DFT results

Hf₃S₅Te [P3m1, No. 156] | OFR2 | theoretical bandgap 0.00 eV
Sr₄Li₃Sn [Pmm2, No. 25] | GGA-PBEsol | E_form -0.18 eV per atom
Mg₂CuFeO₃Se [P4/nmm, No. 129] | GGA-PBEsol | electronic DOS in a window of about ±0.4 eV centered on the Fermi energy 0.392 states/eV per atom | spin polarisation near the Fermi level -55.73 % | maximum spin magnetic moment on a single atom 2.902 Bohr magnetons
Ag₉Cu [P4/m, No. 83] | LDA (VWN) | electronic DOS in a window of about ±0.2 eV centered on the Fermi energy 0.270 states/eV per atom
VAu₃ [Pm3̄m, No. 221] | r2SCAN meta-GGA | incompressibility 133 GPa
Mn₂AlSi [I4/mmm, No. 139], AFM stacking of FM (100) layers | GGA-PBEsol | total magnetic moment per atom 0.00 μB per atom
Zr₂WSi₂ [P4/mbm, No. 127] | r²SCAN+SOC | V/N 17.0 Å^3/atom
MgPb₃Se₂Te₂ [Cmm2, No. 35] | TASK (remark: doubtful) | hole effective mass (harmonic mean over directions) 0.203 m₀
MnCo2B4 [Immm], spins up-down-up-down | r2SCAN meta-GGA (remark: doubtful) | V/N 7.6 Å^3/atom
B₅NPSb₃ [Cm, No. 8] | r2SCAN meta-GGA | E_form 0.32 eV per atom
TiRu2Ni [I-4m2] | GGA-PBEsol | electronic DOS in a window of about ±0.2 eV centered on the Fermi energy 0.983 states/eV per atom | Fermi velocity averaged over the Fermi surface 3.269 10⁵ m/s
Cs₂NaCoC₆N₆ [Fm3̄m, No. 225] | WC (remark: doubtful) | electron band mass 6.34 m₀
Au₉In₃Bi₂Sb [R3, No. 146], pressurized to 8 GPa | r2SCAN meta-GGA (remark: doubtful) | largest In–ligand distance in the first coordination shell 3.405 Å
TaCoGe [P4₂22, No. 93] | HSE06 hybrid DFT | theoretical bandgap 0.00 eV
ScPO₄ [Cmcm, No. 63] | GGA-PBEsol | V/N 11.8 Å^3/atom; vs experiment: ScPO4 (I41/amd): volume 10.50 Å³/atom (diffraction)
In₄Al₂N₅As [P3m1, No. 156] | r2SCAN meta-GGA | electronic DOS in a window of about ±0.4 eV centered on the Fermi energy 0.149 states/eV per atom